compound	symmetry	functional	volume [Å³/atom]	experimental value
rhombohedral BaTiO3	R3m	GGA-PBE	14	volume 12.84 Å³/atom (diffraction)